With HSE06, we obtain for a (0001)-oriented surface of BaMo<sub>3</sub>Te<sub>3</sub> [P6<sub>3</sub>/m, No. 176] (6.8 Å thick film) an ionization potential of 3.1 eV.
Calculations on a (11-20)-oriented surface of Sc<sub>2</sub>AuGa<sub>3</sub> [P3m1, No. 156] (6.5 Å thick film) with r2SCAN yield a surface energy of 1.5 J/m².
Calculations on a neutral Pb vacancy (site 2 of 3) in Pb3SnS2Se2 [Pmm2] (32-atom cell, from the pure elements) with HSE06 (remark: doubtful: it includes the strain energy of another functional's geometry) yield a defect formation energy of 2.4 eV.
With vdW-DF2, we obtain for a (101)-oriented surface of Mg<sub>5</sub>Pd<sub>4</sub>In<sub>4</sub> [I4/m, No. 87] (9.9 Å thick film) (remark: doubtful: it includes the strain energy of another functional's geometry) a surface energy of 0.6 J/m².
With Stillinger-Weber (force field), we obtain for ordered ZnSe<sub>0.6</sub>Te<sub>0.4</sub> [R3m, No. 160] (remark: without LO-TO splitting) a top optical phonon of 323 cm⁻¹.
Calculations on Na<sub>2</sub>TiNi<sub>2</sub>S<sub>4</sub> [C2/m, No. 12] with r2SCAN yield a density of states within about 0.2 eV of the Fermi level of 0.596 states/eV per atom, a shear modulus (Hill average) of 29.36 GPa, a Young's modulus (Hill average) of 76.04 GPa, a Poisson's ratio (Hill average) of 0.295, a longitudinal speed of sound in a polycrystal of 5.195 km/s and a transverse speed of sound in a polycrystal of 2.802 km/s.
With HSE06, we obtain for the (100) surface of MgHgSe2 [Pna21] (3.7 Å film) an ionization potential of 6.2 eV.
As measured, undoped TlBr (CsCl type, Pm-3m) has a band gap of 2.68 eV (indirect). With r2SCAN+rVV10, we obtain for a substitutional lead impurity at the thallium site in TlBr (thallium(I) bromide) [P6<sub>3</sub>/mmc, No. 194] (1/18 substitution) a computed widest gap near the Fermi level of 1.806 eV and a computed gap between filled and empty levels of 0.000 eV.
Calculations on a substitutional bismuth impurity at the zirconium site (site 1 of 4) in HfZr<sub>4</sub>Se<sub>7</sub>Te<sub>3</sub> [P3m1, No. 156] (25% Bi-doped) with HSE06+D3(BJ) yield a density of states within about 0.4 eV of the Fermi level of 0.185 states/eV per atom.
Calculations on a substitutional hafnium impurity at the zirconium site in ZrTa<sub>3</sub>Nb<sub>4</sub> [P4/mmm, No. 123] (1/4 substitution) with HSE06 (remark: doubtful: it includes the strain energy of another functional's geometry) yield a substitution energy of -0.1 eV.
With PET-OMAD-S (machine-learned potential), we obtain for a (10-10)-oriented surface of Sc<sub>3</sub>PdAl<sub>3</sub>Si<sub>2</sub> [P-62m, No. 189] (5.7 Å thick film) a surface energy of 1.6 J/m².
Calculations on MnAgIn2Se2S2 [Fmm2] with PBEsol yield a net moment of 0.5 μB per atom.
Calculations on a (001)-oriented surface of CsF<sub>2</sub> [I4/mmm, No. 139] (14.2 Å thick film) with HSE06 yield an ionization potential of 7.8 eV.
With HSE03, we obtain for the (10-11) surface of TaPd3 [P63/mmc] (13.2 Å film) a computed band gap of 0.0 eV.
With r2SCAN+rVV10, we obtain for a substitutional lanthanum impurity at the uranium site in UV<sub>2</sub> [Fd-3m, No. 227] (1/8 substitution) a substitution energy of 1.5 eV.
With HISS, we obtain for Pb2TeS [Pmmm] a volume of 30 Å³ per atom.
Calculations on a substitutional bismuth impurity at the germanium site in CaTiGeO<sub>5</sub> [C2/c, No. 15] (1/4 substitution) with r2SCAN yield a lattice constant a of 6.600 Å, a lattice constant b of 9.103 Å, a lattice constant c of 7.203 Å, a mean distance from the doped site to its 4 nearest neighbours of 2.090 Å and a change in volume per atom of 2.359 %.
Experiment gives ScNbO4 (P2/c) a band gap of 4.8 eV (monoclinic wolframite-type, powder, UV-vis diffuse reflectance). With HSE06, we obtain for monoclinic wolframite scandium niobate a computed widest gap near the Fermi level of 5.130 eV and a computed gap between filled and empty levels of 5.130 eV.
Experimentally, CdO (Fm-3m) has a smallest direct gap of 2.26 eV (polycrystal, optical, degenerate n-type, annealed at 900 C, Burstein shifted, photocurrent spectroscopy). With WC, we obtain for a (0001)-oriented surface of CdO (cadmium oxide) [P6<sub>3</sub>/mmc, No. 194] (11.8 Å thick film) a computed smallest direct gap of 0.272 eV.
With DD-RSH-CAM, we obtain for a substitutional scandium impurity at the selenium site in beta-indium monoselenide (1/16 substitution) (remark: doubtful: the moment doesn't fit the electron count, so bands are partly filled on this k-mesh) a net spin moment of the cell of 1.5 μB and a largest spin moment on one atom of 0.612 μB.
Calculations on BaAu3Si [I4mm] with PET-OMat-S (machine-learned potential) yield an elastic constant C44 of 25.29 GPa, a Poisson's ratio (Hill average) of 0.374, a longitudinal speed of sound in a polycrystal of 2.963 km/s, a transverse speed of sound in a polycrystal of 1.328 km/s and an elastic Debye temperature of 156.5 K.
With PBEsol, we obtain for Fe<sub>5</sub>Co<sub>2</sub>Rh [I4/mmm, No. 139] a volume of 12 Å³ per atom.
Calculations on Ni substituting for Zn in LaPt2Zn3 [P6/mmm] (1 in 18) with HISS yield a density of states within about 0.4 eV of the Fermi level of 0.334 states/eV per atom.
With PBEsol, we obtain for a (010)-oriented surface of BaWN<sub>3</sub> [C2/m, No. 12] (7.7 Å thick film) an ionization potential of 3.0 eV.